- KCuTe [P63/mmc]: HSE06 calculated least direct gap 1.61 eV, calculated band gap with spin-orbit coupling 1.43 eV, density 4.35 g/cm³, energy above competing phases -44 meV/atom
- In$_2$SiO$_5$ [C2/c, monoclinic]: HSE06 calculated least direct gap 3.53 eV, calculated band gap with spin-orbit coupling 3.50 eV
- Al$_2$O$_3$ [C2/c, monoclinic]: HSE06 calculated least direct gap 6.38 eV [observed: Al2O3 (sapphire, R-3c): band gap 9.0 eV (300 K)]
- GaSiTe [P6$_3$mc, hexagonal]: HSE06 calculated least direct gap 1.64 eV
- Bi$_{12}$In$_{19}$IrO$_{48}$ [P-1, triclinic]: r2SCANh calculated least direct gap 2.24 eV, calculated band gap with spin-orbit coupling 1.88 eV, energy above competing phases 106 meV/atom
- BeTiN$_2$ [Pnma, orthorhombic]: HSE06 calculated least direct gap 2.33 eV
- SbB3Se6 [P-1]: HSE06 calculated least direct gap 2.74 eV, calculated band gap with spin-orbit coupling 2.59 eV
- Na$_2$Ba$_4$O$_5$ [R-3m, rhombohedral]: HSE06 calculated least direct gap 4.20 eV
- Bi$_2$O$_3$ [Ia-3, cubic]: HSE06 calculated least direct gap 2.71 eV, density 9.08 g/cm³, energy above competing phases 129 meV/atom [observed: Bi2O3 (bismite, P21/c): density 9 g/cm³; Bi2O3 (β, tetragonal, P-421c): band gap 2.58 eV]
- cubic CaSiO3 perovskite [Pm-3m]: HSE06 calculated least direct gap 6.93 eV
- CaMgCl$_4$ [P2/m, monoclinic]: HSE06 calculated least direct gap 6.27 eV
- Cs$_3$AsSe$_3$ [P2$_1$3, cubic]: HSE06 calculated least direct gap 2.89 eV, calculated band gap with spin-orbit coupling 2.83 eV
- BaSrSi2N4 [Pbca]: HSE06 calculated least direct gap 4.15 eV
- Sr4Bi2O [P21/c]: HSE06 calculated least direct gap 0.97 eV
- B1 BeO: HSE06 calculated least direct gap 10.64 eV [observed: BeO (wurtzite, P63mc): band gap 10.6 eV]
- Lu$_2$WO$_6$ [P321, trigonal]: HSE06 calculated least direct gap 4.75 eV
- CaGaAl$_3$O$_7$ [C2, monoclinic]: HSE06 calculated least direct gap 5.42 eV, density 3.29 g/cm³, energy above competing phases 2 meV/atom
- YZr$_2$O$_5$Cl [P-3m1, trigonal]: HSE06 calculated least direct gap 5.62 eV
- Hg3Ge20Si3 [Pm-3n]: HSE06 calculated least direct gap 1.38 eV, calculated band gap with spin-orbit coupling 0.98 eV
- Zn4Fe2O7 [P2/m]: r2SCAN+U calculated least direct gap 2.29 eV
- LuOF [R-3m, rhombohedral]: HSE06 calculated least direct gap 6.95 eV, calculated band gap with spin-orbit coupling 6.87 eV
- SrNpO$_4$ [Cmmm, orthorhombic]: HSE06 calculated least direct gap 3.43 eV
- SrLa2Te4 [I-42d]: HSE06 calculated least direct gap 1.90 eV
- hafnon (HfSiO$_4$): r²SCAN calculated least direct gap 6.32 eV